{"compound": "FeV11", "space_group": "No. 71", "method": "HSE06", "remark": "doubtful: it relaxed to a cell whose proportions differ from the given one's by over 8%", "volume [Å³/atom]": 12.7}
{"compound": "ordered Mg0.5Cd0.5Se", "space_group": "No. 164", "method": "r2SCAN", "volume [Å³/atom]": 22.0}
{"compound": "Au2SrGeO4", "space_group": "No. 23", "system": "[010] axis strained uniaxially by -1%", "method": "PET-MAD-S 1.6 (machine-learned potential)", "volume [Å³/atom]": 16.7}
{"compound": "AlCoMn2", "space_group": "No. 216", "system": "biaxial ε∥ = +0.75%, (110) plane", "method": "MACE-MPA-0 (machine-learned potential)", "volume [Å³/atom]": 11.8}
{"compound": "ZnCu2GeTe4", "space_group": "No. 42", "method": "SevenNet-l3i5 (machine-learned potential)", "volume [Å³/atom]": 28.0}
{"compound": "In4BNP4", "space_group": "No. 160", "method": "PBEsol", "volume [Å³/atom]": 20.4}
{"compound": "GeTiSe3", "space_group": "No. 148", "system": "at p = 4.5 GPa", "method": "r2SCAN+D3(BJ)", "volume [Å³/atom]": 20.7}
{"compound": "C4H21NO6", "space_group": "No. 11", "method": "r2SCAN+D3(BJ)", "remark": "doubtful: two programs disagree under rVV10", "volume [Å³/atom]": 7.6, "measured": "volume = 8.27 Å³/atom (100 K, diffraction)"}
{"compound": "PbSnGe4Si10", "space_group": "No. 38", "system": "biaxial ε∥ = +0.75%, (010) plane", "method": "GFN1-xTB (tight binding)", "volume [Å³/atom]": 24.3}
{"compound": "FeSn2", "space_group": "I4/mcm", "method": "PBEsol", "volume [Å³/atom]": 18.1, "measured": "volume = 18.97 Å³/atom (diffraction)"}
{"compound": "CIN", "space_group": "No. 59", "method": "PET-OMat-S+D3(BJ) (machine-learned potential)", "volume [Å³/atom]": 25.8}
{"compound": "Pd5AuSn3", "space_group": "P63/mcm", "system": "at 5 GPa", "method": "PBEsol", "volume [Å³/atom]": 16.3}
{"compound": "ZrTe5", "space_group": "Cmcm", "method": "r2SCAN+D3(BJ)", "volume [Å³/atom]": 33.7}
{"compound": "Ga7P2As3Sb2", "space_group": "Cm", "method": "GFN1-xTB (tight binding)", "volume [Å³/atom]": 24.9}
{"compound": "PtW8", "space_group": "No. 139", "system": "at p = 8 GPa", "method": "GFN1-xTB (tight binding)", "volume [Å³/atom]": 16.7}
{"compound": "La4AgS7", "space_group": "C2/m", "system": "-1.2% biaxial strain in the (010) plane", "method": "PET-OMat-S (machine-learned potential)", "volume [Å³/atom]": 25.0}
{"compound": "CuBaPO4", "space_group": "No. 82", "method": "HSE06", "remark": "doubtful: it relaxed to a cell whose proportions differ from the given one's by over 8%", "volume [Å³/atom]": 17.0}
{"compound": "FeGe2", "space_group": "I4/mcm", "system": "+1.5% uniaxial strain along [001]", "method": "r2SCAN", "volume [Å³/atom]": 14.5}
{"compound": "Al4CoLu", "space_group": "No. 63", "method": "PET-OMat-S (machine-learned potential)", "volume [Å³/atom]": 16.8}
{"compound": "Sc2RuBi3O9", "space_group": "No. 164", "method": "PBEsol", "volume [Å³/atom]": 12.9}
{"compound": "Cu4AgIr3", "space_group": "No. 25", "method": "SevenNet-l3i5 (machine-learned potential)", "volume [Å³/atom]": 13.9}
{"compound": "VGaO4", "space_group": "No. 30", "method": "r2SCAN", "volume [Å³/atom]": 9.8}
{"compound": "ScFe2CoC", "space_group": "P4/mmm", "method": "r2SCAN+rVV10", "volume [Å³/atom]": 11.7}
{"compound": "YSn3", "space_group": "I4/mmm", "method": "HISS", "volume [Å³/atom]": 26.3}